Computed values

| Formula | Space group | Case | Functional | Remark | Highest Γ-point phonon frequency [cm-1] | lab value |
|---|---|---|---|---|---|---|
| CdZn4Se2Te3 | R3m | on the lattice of CdZn4S2Te3 | r²SCAN | without LO-TO splitting | 244 | - |
| Pb$_2$Zn$_3$CdO$_6$ | C2 | - | PBEsol | without LO-TO splitting | 576 | - |
| Ta2MoIr | Fm-3m | on the lattice of Ta2NbIr | PBEsol | without LO-TO splitting | 220 | - |
| Na2InGaH4 | Amm2 | - | PBEsol | without LO-TO splitting | 1616 | - |
| K$_2$Na$_2$SnO$_4$ | C2/m | same cell size and shape as K$_2$Na$_2$PbO$_4$ | HSE06 | without LO-TO splitting | 516 | - |
| Mg$_2$ZrIn | P4/mmm | - | r²SCAN | without LO-TO splitting | 236 | - |
| ZnTl$_2$Se$_4$ | I-42m | - | PET-MAD-S 1.6 (machine-learned potential) | without LO-TO splitting | 201 | - |
| Rb$_2$CdF$_2$Br$_2$ | I4/mmm | same cell size and shape as Rb$_2$CdF$_2$Cl$_2$ | r²SCAN+D3(BJ) | without LO-TO splitting | 332 | - |
| PbBe$_7$S$_5$Se$_3$ | P3m1 | - | r²SCAN | doubtful: differences from other cells or methods may come from unequal k-meshes, smearings or other settings; without LO-TO splitting | 602 | - |
| ZrAlGa$_2$ | P4/mmm | same cell size and shape as ZrZnGa$_2$ | PBEsol | without LO-TO splitting | 312 | - |
| Ba2Y2Ag2SeS5 | Cm | on the lattice of Ba2La2Ag2SeS5 | PBEsol | without LO-TO splitting | 255 | - |
| Sc$_2$S$_2$Se | Immm | - | r²SCAN | without LO-TO splitting | 327 | - |
| alpha-gallium nitride | - | - | GAM | without LO-TO splitting | 640 | highest zone-centre phonon = 692 cm⁻¹ (300 K, inelastic x-ray scattering) |
| 6R-lead iodide | - | - | rev-vdW-DF2 | without LO-TO splitting | 111 | PbI2 (P-3m1): highest zone-centre phonon = 93.97 cm⁻¹ (film, Raman spectroscopy) |
| KCaIrH$_6$ | F-43m | - | HSE06 | without LO-TO splitting | 2059 | - |
| Ca3VO4 | P2/c | - | PBEsol | without LO-TO splitting | 496 | - |